Calculated properties

* ZrSi₅N₈ [Pm, #6], -2.4% equibiaxial strain in (100): GGA-PBE atomic volume 11.3 Å³/atom
* SnAl2 [Immm], at 3 GPa: PET-OMAD-S (machine-learned potential) atomic volume 19.1 Å³/atom
* TaVSi4 [C222]: r²SCAN atomic volume 13.5 Å³/atom
* Sn₂Mn [I4/mcm, #140], uniaxial strain ∥ [100]: +0.5%: GGA-PBE atomic volume 19.8 Å³/atom; vs expt.: unstrained Sn2Mn (I4/mcm): volume 19.94 Å³/atom (157 K, diffraction)
* Mo₃Eu₂Si₄ [P2₁/c, #14]: PBE+U atomic volume 17.7 Å³/atom
* cubic perovskite CsCaCl3 [Pm-3m]: PBE+D3 atomic volume 32.0 Å³/atom
* InP: r²SCAN+D3(BJ) atomic volume 25.4 Å³/atom; vs expt.: volume 25.27 Å³/atom (diffraction)
* Al₂GaScN₄ [Pm, #6]: GGA-PBEsol atomic volume 11.6 Å³/atom
* CuLuNCl [P3m1, #156]: GGA-PBE atomic volume 17.7 Å³/atom
* stishovite (SiO2) [P42/mnm]: BKS (force field) atomic volume 7.6 Å³/atom; vs expt.: volume 7.77 Å³/atom (diffraction)
* HgSe [P3₂21, #154]: PBE+D3(BJ) atomic volume 25.7 Å³/atom; vs expt.: HgSe (F-43m): volume 27.98 Å³/atom (diffraction)
* PbSr [Cmcm, #63], uniaxial strain ∥ [100]: +2%: GGA-PBEsol atomic volume 35.8 Å³/atom; vs expt.: unstrained PbSr (Cmcm): volume 35.66 Å³/atom (diffraction)
* MoSSe [P-6m2, #187]: DFT-LDA atomic volume 18.2 Å³/atom
* Ti₂ScTlS₆ [Pmm2, #25]: GGA-PBE atomic volume 22.4 Å³/atom
* IrO2 [P42/mnm], +1% uniaxial strain along [001]: GGA-PBE atomic volume 11.0 Å³/atom; vs expt.: unstrained IrO2 (P42/mnm): volume 10.68 Å³/atom (diffraction)
* PbGe [F-43m, #216]: GGA-PBEsol atomic volume 31.4 Å³/atom
* Zn₅MgO₆ [P3m1, #156]: SevenNet-0 (machine-learned potential) atomic volume 12.4 Å³/atom
* MnNbZr [Imma, #74], uniaxial strain ∥ [001]: -1.6%: GGA-PBE atomic volume 17.2 Å³/atom
* HfSiO₄ [C2, #5]: PBE+U atomic volume 22.1 Å³/atom; vs expt.: HfSiO4 (I41/amd): volume 10.73 Å³/atom (diffraction)
* ordered Ge₀.₅Si₀.₅O₂ [F-43m, #216]: GGA-PBEsol atomic volume 18.8 Å³/atom
* MoTiBa₂O₆ [P4/mmm, #123], -1% equibiaxial strain in (001): GGA-PBE atomic volume 13.0 Å³/atom
* ordered Si₂.₅Ge₀.₅C₂ [R3m, #160]: GFN1-xTB (tight binding) atomic volume 13.7 Å³/atom
* La₂Se₃ [R-3m, #166]: PBE+D3(BJ) atomic volume 31.9 Å³/atom
* Ni₂BaP₂O₈ [R-3, #148], +1.5% equibiaxial strain in (10-10): GGA-PBEsol atomic volume 12.0 Å³/atom; vs expt.: unstrained Ni2BaP2O8 (R-3): volume 11.98 Å³/atom (173 K, diffraction)
* ordered Hf₀.₅Ti₀.₅O₂ [P2₁/m, #11]: GGA-PBEsol atomic volume 10.5 Å³/atom
* Na₃PS₄ [I-43m, #217], uniaxial strain ∥ [111]: +1.5%: PET-MAD-S 1.6+D3(BJ) (machine-learned potential) atomic volume 20.4 Å³/atom; vs expt.: unstrained Na3PS4 (P-421c): volume 21.44 Å³/atom (300 K, diffraction)
* CoRuLa₂O₆ [Fm-3m, #225]: DFT-LDA atomic volume 11.3 Å³/atom
* InAuCs₂Br₆ [P4/mmm, #123]: SevenNet-l3i5 (machine-learned potential) atomic volume 35.7 Å³/atom
* Al₃B₂P₂As₃ [R3m, #160], -2% equibiaxial strain in (11-20): GGA-PBE atomic volume 18.1 Å³/atom
* MnLaSi₂ [Cmcm, #63], +2% equibiaxial strain in (010): GGA-PBEsol atomic volume 18.4 Å³/atom; vs expt.: unstrained MnLaSi2 (Cmcm): volume 18.86 Å³/atom (293 K, diffraction)
* Ni₂YB₂C [I4/mmm, #139], uniaxial strain ∥ [001]: -2%: MACE-MPA-0 (machine-learned potential) atomic volume 10.8 Å³/atom
* Cs2PbSnI6 [Pmc21], +0.75% biaxial strain in the (001) plane: PET-OMAD-S+D3(BJ) (machine-learned potential) atomic volume 40.0 Å³/atom